talmessite (As2Ca2H4MgO10) was studied in HSE06@PBE, where its calculated lowest direct bandgap equals 6.032 eV.
BaHf2O6Sr [P4/mmm] was studied in PBE (remark: doubtful), where its directionally averaged hole effective mass (harmonic mean) equals 1.297 m_0.
Within HSE06, kesterite Cu2GeTe4Zn (+1.6% equibiaxial strain in (001)) is found to have a calculated band gap of 0.43 eV.
Sn2GePb [P3m1] was studied in PET-OMAD-S (machine-learned potential), where its lowest zone-centre optic mode frequency (negative when imaginary) equals 19.94 cm^-1.
AuNi7 [P4/mmm] (-1.5% equibiaxial strain in (001)) was studied in PBE, where its average volume per atom equals 11.7 A^3/atom.
Ga4N3P [P-43m] was studied in PET-OMAD-S (machine-learned potential), where its average volume per atom equals 13.3 A^3/atom.
CoRuAl [F-43m] (on the lattice of CoCuAl) was studied in LAK, where its total magnetic moment per atom equals 0.91 μB per atom.
Al4Ni3 [C2/m] (+1% uniaxial deformation along [010]) was studied in PBEsol, where its a equals 11.29 angstrom, its lattice parameter b equals 3.880 angstrom, its lattice parameter c equals 4.729 angstrom, its density equals 4.786 g cm⁻³, its average nearest-neighbour interatomic distance equals 2.394 angstrom and its shortest Ni–X distance (X in the first shell) equals 2.377 angstrom.
Within PBE, NNb [Fm-3m] is found to have an average volume per atom of 10.7 A^3/atom. Measurements on it find a volume of 10.52 Å³/atom (diffraction).
HgMnTe2 [P-4m2] was studied in PBE, where its total magnetic moment per atom equals 0.00 μB per atom.
HfSi8V3 [Amm2] was studied in PBEsol, where its density of states N(E) averaged over approximately EF ± 0.4 eV equals 0.545 states/eV per atom.
CHfNZr [P-6m2] (-1% equibiaxial strain in (0001)) was studied in PBE, where its strain component in the direction normal to (0001) equals 0.388 %.
H2NiO2 [P-3m1] (+1.5% biaxial strain in the (0001) plane) was studied in HSE06, where its total magnetic moment per atom equals 0.40 μB per atom.
Within PBE, SnGe [Imm2] (+1% biaxial strain in the (001) plane, other dimensions held) is found to have a density of states N(E) averaged over approximately EF ± 0.2 eV of 0.065 states/eV per atom, a strain energy per atom of 1.662 meV atom⁻¹ and a mean in-plane stress σ∥ (positive = tensile) of 1.008 GPa.
Within BLYP, a freestanding sheet of STeTi (uniaxial Δa/a0 = +2%, with a the shortest lattice vector) is found to have a strain energy per atom of 2.707 meV atom⁻¹ and a 2D uniaxial stress σ (positive in tension) of 1.053 N/m.
Within PBE, In2GaP3 [I-4m2] (on the lattice of In2GaAs3) (remark: without LO-TO splitting) is found to have a highest optical phonon frequency at Γ of 288 cm^-1.
A sheet of VS2 (+3% uniaxial strain in its plane, at right angles to a shortest lattice vector) was studied in PBE, where its density of states N(E) averaged over approximately EF ± 0.2 eV equals 0.380 states/eV per atom, its spin polarization around the Fermi energy equals -15.79 % and its maximum site-projected spin moment equals 0.786 Bohr magnetons.
MoNb [Pm-3m] was studied in PBE (remark: without LO-TO splitting), where its highest optical phonon frequency at Γ equals 249 cm^-1.
BiSb5Te6 [P3m1] ((0001) biaxial strain, ε∥ = +2.4%, ε⊥ = 0) was studied in PBE+D3(BJ), where its calculated band gap equals 0.00 eV.
Within r2SCAN, Ta5NbC3 [Cm] (-2% biaxial strain in the (100) plane) is found to have a density of states N(E) averaged over approximately EF ± 0.2 eV of 0.221 states/eV per atom, a strain energy per atom of 18.73 meV atom⁻¹ and a mean in-plane stress σ∥ (positive = tensile) of -11.35 GPa.
Pb2SSe5Sn4 [Cm] was studied in r2SCAN (remark: doubtful: the gap is so narrow that the bands may be inverted), where its directionally averaged hole effective mass (harmonic mean) equals 0.127 m_0.
AlCeSn [I4_1md] (-2.4% equibiaxial strain in (001)) was studied in PET-OMat-S (machine-learned potential), where its average volume per atom equals 25.3 A^3/atom.
Within HSE06@PBE, In2GaAlAs4 [Cm] (on the lattice of In2GaAlP4) is found to have a calculated lowest direct bandgap of 1.657 eV.
Within optB88-vdW, WS3 [P-421m] (remark: doubtful: it includes the strain energy of another functional's geometry) is found to have an E − E(P6/mmm) of -154.3 meV atom⁻¹.